DFT results

Compound; Symmetry; System; Method; Remark; Result; measured
tetragonal LaVO4; I41/amd; +3% biaxial strain in the (100) plane; r²SCAN; -; average volume per atom 16 Å³ per atom; unstrained LaVO4 (P21/c): volume = 13.90 Å³/atom (293 K, diffraction)
KLaV2O6; P4/mmm; -; GGA-PBE; -; "unit-cell parameter a 3.871 Å; c-axis lattice parameter 7.720 Å; density 5.397 g/cm3; mean nearest-neighbour distance 2.075 Å"; -
Pb5SSe4; No. 166; -; GGA-PBE; -; average volume per atom 29 Å³ per atom; -
Ti4S4Te3Se; -; two-dimensional crystal; GGA-PBEsol; -; computed energy gap 0.0 eV; -
bismuth oxyselenide; No. 139; -; MACE-MPA-0 (machine-learned potential); -; elastic modulus C44 4.05 GPa; -
InSc2YN4; No. 10; -; GGA-PBEsol; -; "min. N–1NN distance 2.232 Å; d_max from N to its first coordination shell 2.397 Å"; -
Zn2MgS3; No. 156; -; MACE-MPA-0 (machine-learned potential); -; average volume per atom 21 Å³ per atom; -
ReMoW2Se8; No. 6; +2.4% uniaxial strain along [100]; PBE+D3(BJ); -; "mean density of states in a window of roughly ±0.4 eV centred on EF 0.318 states/eV per atom; strain energy 6.412 meV per atom; axial stress under uniaxial loading (tensile positive) 4.258 GPa"; -
AlIn4As5; No. 8; -; r²SCANh; -; computed smallest valence-to-conduction band gap at the same k-point 1.008 eV; -
Al8Co2TaTi; No. 44; +2% biaxial strain in the (001) plane; PET-OMat-S (machine-learned potential); -; average volume per atom 15 Å³ per atom; -
CdZnS2; P-4m2; -; r²SCAN; without LO-TO splitting; highest-frequency Γ mode without LO–TO splitting 310 1/cm; -
Sb3InO4Te2; No. 38; at 8 GPa; revPBE; -; mean density of states in a window of roughly ±0.2 eV centred on EF 0.114 states/eV per atom; -
MoWSTe3; No. 156; -; rVV10; -; "unit-cell parameter a 3.505 Å; c-axis lattice parameter 13.79 Å; density 7.861 g/cm3; mean nearest-neighbour distance 2.671 Å"; -
Sn3SiGe4; Cm; -; GFN1-xTB (tight binding); -; average volume per atom 27 Å³ per atom; -
Hg3STe2; No. 156; -; DFT-LDA; -; formation enthalpy -0.1 eV atom⁻¹; -
AlGa5As6; No. 6; -; GFN1-xTB (tight binding); -; average volume per atom 24 Å³ per atom; -
LuYO3; P3m1; -; GGA-PBE; -; computed smallest valence-to-conduction band gap at the same k-point 4.093 eV; -
ZnSn7O8; No. 25; -1% biaxial strain in the (001) plane; HSE06@PBE; -; computed smallest valence-to-conduction band gap at the same k-point 1.829 eV; -
B6N5P; P-6m2; -; r²SCAN+D3(BJ); -; computed energy gap 0.5 eV; -
Co3Rh; No. 187; -; GGA-PBEsol; -; "unit-cell parameter a 2.550 Å; c-axis lattice parameter 8.029 Å; density 10.27 g/cm3; mean nearest-neighbour distance 2.455 Å; min. Co–1NN distance 2.423 Å; d_max from Co to its first coordination shell 2.557 Å"; -
CdI2-type hafnium(IV) selenide; -; -; GW (G₀W₀@PBE); -; computed energy gap 1.0 eV; band gap = 1.13 eV (CdI2 type, indirect, optical absorption)
CaCu5-type Co5Y; -; -2.25% uniaxial strain along [0001]; GGA-PBEsol; -; "unit-cell parameter a 4.869 Å; c-axis lattice parameter 3.807 Å; density 8.151 g/cm3; mean nearest-neighbour distance 2.440 Å; min. Y–1NN distance 2.811 Å; d_max from Y to its first coordination shell 3.090 Å"; "unstrained Co5Y (CaCu5 type, P6/mmm): a = 4.928, c = 3.992 Å; unstrained Co5Y (P6/mmm): density = 7.6 g/cm³ (X-ray density)"
Ni2CoPtB2; No. 42; -; GGA-PBE; -; "mean density of states in a window of roughly ±0.2 eV centred on EF 0.633 states/eV per atom; electron spin polarization in an energy window around EF -9.86 %; maximum local spin moment 0.948 μ_B"; -
LaLiI4; No. 26; -; DFT-LDA; -; "density 5.059 g/cm3; mean nearest-neighbour distance 2.935 Å; unit-cell parameter a 4.526 Å; lattice parameter b 7.718 Å; c-axis lattice parameter 12.28 Å; average nearest-neighbor distance at the 7-coordinate Li site 3.122 Å"; -